Task: estimate the DFT (PBEsol) result for LiYbSi [P$\bar{6}$m2, No. 187].
Answer: average volume per atom 20 Å³ per atom

Q: What does vdW-DF-cx give for Pb$_{5}$S$_{2}$SeTe$_{2}$ [I4mm, No. 107] (at 2 GPa)?
A: The average volume per atom is 29 Å³ per atom.

Q: What does DFT (PBEsol) give for RbClF6 [R-3m]?
A: The average volume per atom is 16 Å³ per atom.

Q: What does PET-OMAD-S (machine-learned potential) give for Y$_{3}$Ta$_{2}$N$_{5}$O$_{2}$ [I4/mmm, No. 139] (at 10 GPa)?
A: The average volume per atom is 13 Å³ per atom.

Q: What does HSE12s give for CaTiN$_{2}$ [I4$_{1}$/amd, No. 141]?
A: The average volume per atom is 12 Å³ per atom.
As measured, CaTiN2 (Pmmn) has a volume of 13.41 Å³/atom (293 K, diffraction).

Q: What does SevenNet-0 (machine-learned potential) give for Na$_{2}$O [R$\bar{3}$m, No. 166]?
A: The average volume per atom is 18 Å³ per atom.
When Na2O (Fm-3m) is measured, the volume is 14.25 Å³/atom (diffraction).

Q: What does r2SCAN+SOC give for Ag$_{7}$Ga [Fmmm, No. 69]?
A: The average volume per atom is 17 Å³ per atom.

Task: estimate the optB88-vdW result for WZrS4 [Cmm2].
Answer: average volume per atom 21 Å³ per atom